We ran r2SCAN on Co4InAs3 (Imm2, #44) and found that its average volume per atom is 14.0 Å³ per atom.

We ran r2SCAN+rVV10 on Ca3Cu2Pb2As4 (P-3m1, #164) and found that its average volume per atom is 23.8 Å³ per atom.

When CrVTe2I (Pnma, #62) is calculated with r2SCAN+rVV10, the calculated energy gap is 0.14 eV.

We ran r2SCAN on Rb2HgSiS4 (I-42m, #121) and found that its formation enthalpy is -0.99 eV atom⁻¹.

When RbFeN2 (Fd-3m) (double counting: following, kelvin: 600) is calculated with PBEsol+DMFT at 600 K, paramagnetic, the DMFT spectral gap in the paramagnetic state is 0.0 eV, the ratio of the DMFT effective mass to the band mass is 1.2, the DMFT Sommerfeld coefficient C_el/T per formula unit is 5.4 mJ/(mol K²), the largest PM-state long-lived site magnetic moment along one axis calculated with DMFT is 0.2 μB and the largest instantaneous local magnetic moment along one axis from DMFT is 1.79 μB.

When CaYFe2Ni2Ge2Si2 (P-4m2, #115) (double counting: fixed, kelvin: 600) is calculated with PBEsol+DMFT at 600 K with a fixed double counting, paramagnetic, the DMFT spectral gap in the paramagnetic state is 0.0 eV, the ratio of the DMFT effective mass to the band mass is 1.7, the DMFT Sommerfeld coefficient C_el/T per formula unit is 34.4 mJ/(mol K²), the largest PM-state long-lived site magnetic moment along one axis calculated with DMFT is 0.8 μB and the largest instantaneous local magnetic moment along one axis from DMFT is 1.89 μB.

When Cs2Zn3N2S (Cc, #9) is calculated with r2SCAN, the average volume per atom is 25.1 Å³ per atom.

When BaPb2(PF6)F5 (P-1) is calculated with r2SCAN+rVV10, the net magnetization is 0.00 μB per atom.

Experimentally, NaAsSe2 (Pc) has a volume of 25.47 Å³/atom (100 K, diffraction). We ran r2SCAN on NaAsSe2 (Cc, #9) and found that its average volume per atom is 26.8 Å³ per atom.

When Rb2SnO3 (Cmcm, #63) is calculated with derived from G0W0 with the Bethe-Salpeter equation (from r2SCAN), the calculated absolute difference between the optical band gap and 3.9 eV is 0.29 eV.

When CrTaO4 (I41md, #109) is calculated with r2SCAN, the average volume per atom is 10.9 Å³ per atom.

We ran r2SCAN+rVV10 on C2SCl4 (C2) and found that its mass density is 2.18 g cm⁻³, its ΔE vs. competing phases is 195 meV per atom and its cohesive energy is 3.45 eV atom⁻¹.

When Pd3S4Cl2 (C2/m, #12) is calculated with r2SCAN+rVV10, the mass density is 4.73 g cm⁻³ and the cohesive energy is 3.60 eV atom⁻¹.

When NbSi (Cmcm) is calculated with r2SCAN, the formation enthalpy is -0.61 eV atom⁻¹.

When Pb2OIF (Cmme) is calculated with a Pourbaix diagram (r2SCAN, with tabulated energies of ions and oxides), the max. atomic fraction in aqueous or gaseous species (O and H not counted, pH = 5 to 9, E = 0.6 to 1 V) is 100 %, the product-to-parent volume ratio for oxygen-bearing solids formed at the maximum decomposition driving force over pH 5 to 9 and 0.6 to 1 V is 0.0, the highest energy above the Pourbaix hull in the window pH 5 to 9, 0.6 V to 1 V is 0.12 eV atom⁻¹ and the base-10 logarithm of the highest molal solubility between pH 5 and 9 and between 0.6 and 1 V is -2.2.

When BiSb (R3m, #160) (orbitals: Bi Sb) is calculated with r2SCAN+D4, the E_exf is 23.9 meV/Å², the Bi s contribution to the monolayer valence band maximum is 0.0 %, the Bi p-projected share of the highest occupied states of the isolated monolayer is 45 %, the Sb s contribution to the monolayer valence band maximum is 0.0 %, the Sb p-projected share of the highest occupied states of the isolated monolayer is 53 % and the Bi s contribution to the monolayer conduction band minimum is 3 %.

We ran an independent-particle absorption spectrum (PBE, shifted to HSE06's gap) on Cs2AgP (Cmcm, #63) (gap: HSE06, wavelength: 589, thickness: 500) and found that its calculated optical absorption edge minus bandgap is 0.31 eV, its polarization-dependent absorption edge shift is 0.58 eV, its absorption coefficient at 589 nm is 2.75 per μm and its maximum theoretical power conversion efficiency (PCE) of a solar absorber layer 500 nm thick is 23.0 %.

When KFeF4 (Pnma) is calculated with r2SCAN+U+rVV10, the net magnetization is 0.00 μB per atom.

When Ni5Ga3 (Pmm2, #25) is calculated with r2SCAN, the net magnetization is 0.00 μB per atom.

Experimentally, Y2WO6 (P2/c) has a formation enthalpy of -2929 kJ/mol. When Y2WO6 (P21, #4) is calculated with PBE, the formation enthalpy is -3.04 eV atom⁻¹.

When EuGaSn (P63/mmc, #194) is calculated with r2SCAN, the highest magnetic moment on any atom is 6.91 μB, the magnetisation μ_0M is 1.02 T, the modulus of the electron spin polarization P(E_F) is 72 % and the magnetic energy difference ΔE = E_other − E_FM (lowest-energy other order) is 0.0 meV per magnetic atom.

When ordered K2Mg0.5Zn0.5Sn (C2/m, #12) is calculated with r2SCAN, the average volume per atom is 37.0 Å³ per atom.

When Eu5SiO4Cl6 (C2/c) is calculated with r2SCAN, the mass density is 5.27 g cm⁻³, the ΔE vs. competing phases is -8 meV per atom and the cohesive energy is 5.15 eV atom⁻¹.

When LiCrO3F (P63mc, #186) is calculated with HSE06, the calculated energy gap is 3.83 eV.

When Ba8PdTe5O24 (R3m, #160) is calculated with r2SCAN, the formation enthalpy is -2.07 eV atom⁻¹.

When BeMnCl4 (I-4) is calculated with r2SCAN+U+rVV10, the average volume per atom is 23.5 Å³ per atom.

When LiMnAlH7 (P1) (no spin) is calculated with r2SCAN, the mass density is 1.78 g cm⁻³ and the cohesive energy is 2.60 eV atom⁻¹.

When Na2MoO4 (cubic, H1_1 type, Fd-3m) is measured, the density is 3.6 g/cm³. We ran r2SCAN on Na2MoO4 (I-42d, #122) and found that its mass density is 2.92 g cm⁻³, its ΔE vs. competing phases is 45 meV per atom and its cohesive energy is 4.93 eV atom⁻¹.

When SbCl2F3 (Cm, #8) is calculated with r2SCAN+D4, the net magnetization is 0.00 μB per atom.

When GdPt6Pb (Fm-3m, #225) is calculated with r2SCAN, the average volume per atom is 17.3 Å³ per atom.

We ran r2SCAN+rVV10 on Ba3AlS4I (Ima2, #46) and found that its formation enthalpy is -2.06 eV atom⁻¹.

In the lab, CaBr2·6H2O (P321) shows a density of 2.295 g/cm³ (hexagonal, 298 K). When CaBr2·6H2O (P321, #150) is calculated with r2SCAN+D3, the mass density is 2.32 g cm⁻³ and the ΔE vs. competing phases is -6 meV per atom.